Computed values

crystal, symmetry, system, expt., method, remark, result
nickel, -, +1.6% uniaxial strain parallel to [001], -, MACE-MPA-0 (machine-learned potential), -, ΔE vs. the undeformed cell 1.372 meV/atom; uniaxial stress σ (positive in tension) 2.562 GPa
2H-Si0.5Ge0.5, -, -, -, GFN1-xTB (tight binding), -, frequency of the lowest Γ-point optical mode (negative values denote imaginary frequencies) 62.44 1/cm
Mo2Ti2CN3, No. 156, -1.5% uniaxial strain parallel to [0001], -, GGA-PBE, -, ΔE vs. the undeformed cell 4.596 meV/atom; uniaxial stress σ (positive in tension) -9.532 GPa
Ga3PAs2, No. 8, Imm2 ordered phase, -, r²SCAN, -, energy relative to the ordered Cm structure -2.029 meV/atom
ZnSnS2, -, 2D sheet, -, GGA-PBE, doubtful, IP 6.32 eV
chromium dibromide, No. 2, "biaxially strained by +1% in the (001) plane, cell otherwise fixed", -, PBE+D3(BJ), -, direction-averaged hole mass mh (harmonic mean) 2.288 m_e; largest local magnetic moment (spin contribution) 3.392 Bohr magnetons; ΔE vs. the undeformed cell 0.664 meV/atom; mean in-plane stress σ∥ (positive = tensile) 0.632 GPa
Zr2CO, No. 166, -, -, LDA, -, V/N 12.1 Å³ per atom
SnSSe, -, "2D sheet, +1.5% equibiaxial in-plane strain", -, PBEsol+SOC, -, electron effective mass 0.36 m_e
cubic dititanium carbide, -, -, -, LAK, -, density of states within about 0.4 eV of the Fermi energy 0.473 states/eV per atom
CoVSi, No. 216, -, -, GGA-PBE, -, mass per unit volume 5.728 g cm⁻³; average nearest-neighbor distance ⟨dNN⟩ 2.351 Å; cell length a 5.428 Å; avg. NN distance at the Co site (8 neighbors) 2.351 Å
InAl2P2Sb, P3m1, -, -, r²SCAN+D3(BJ)-ATM, -, formation energy from the elements -0.41 eV atom⁻¹
InAgTe2, P-421m, -, InAgTe2 (I-42d): highest zone-centre phonon = 168 cm⁻¹ (far-infrared reflectivity), PET-OMat-S (machine-learned potential), without LO-TO splitting, highest phonon wavenumber at q = 0 (without LO–TO splitting) 133 1/cm